DFT results

## La2MoN2O2 (P-6m2), at 3 GPa
PBEsol results
unit-cell parameter a: 3.460 Å
c-axis length: 9.822 Å
density: 7.075 g/cm³
average nearest-neighbor distance: 2.197 Å
min. N–1NN distance: 1.997 Å
distance from N to its farthest first-shell neighbor: 2.851 Å

## Sn3Ge7 (R3m)
PBE results
unit-cell parameter a: 4.252 Å
c-axis length: 52.93 Å
density: 5.196 g/cm³
average nearest-neighbor distance: 2.573 Å
min. Sn–1NN distance: 2.638 Å
distance from Sn to its farthest first-shell neighbor: 2.784 Å

## ScAuGe (P63mc), at 5 GPa
r²SCAN results
unit-cell parameter a: 4.280 Å
c-axis length: 6.775 Å
density: 9.717 g/cm³
average nearest-neighbor distance: 2.645 Å
min. Au–1NN distance: 2.561 Å
distance from Au to its farthest first-shell neighbor: 2.813 Å
lab value: ScAuGe (P63mc) at ambient pressure: a = 4.308 Å (Guinier powder X-ray diffraction)

## tetragonal Ca2TiSiO6 (P4/mmm, no. 123)
PBE results
unit-cell parameter a: 5.257 Å
c-axis length: 3.813 Å
density: 3.973 g/cm³
average nearest-neighbor distance: 1.983 Å
min. Si–1NN distance: 1.771 Å
distance from Si to its farthest first-shell neighbor: 1.906 Å

## monoclinic BaTiO3 (barium titanate) (Pm, no. 6)
PBEsol results
unit-cell parameter a: 4.009 Å
lattice constant b: 3.964 Å
c-axis length: 4.022 Å
density: 6.059 g/cm³
average nearest-neighbor distance: 2.077 Å
cell angle beta (conventional cell): 90.17 deg
lab value: BaTiO3 (perovskite, P4mm): density = 6 g/cm³ (approximate)

## hexagonal YH3O3 (P63, no. 173)
PBEsol results
unit-cell parameter a: 6.192 Å
c-axis length: 3.501 Å
density: 3.997 g/cm³
average nearest-neighbor distance: 1.178 Å
lab value: YH3O3 (hexagonal, P63/m): density = 3.81 g/cm³

## dhcp aluminum
r²SCAN results
unit-cell parameter a: 2.809 Å
c-axis length: 9.315 Å
density: 2.817 g/cm³
average nearest-neighbor distance: 2.809 Å
shortest interatomic distance involving Al: 2.809 Å
lab value: Al (cubic, Fm-3m): density = 2.7 g/cm³ (293 K)

## cubic Mo6PtAl (Pm-3, no. 200), uniaxial strain ε = +0.75% along [111]
PBEsol results
unit-cell parameter a: 4.944 Å
density: 10.96 g/cm³
average nearest-neighbor distance: 2.511 Å
min. Al–1NN distance: 2.748 Å
distance from Al to its farthest first-shell neighbor: 2.760 Å
average lateral strain: -0.247 %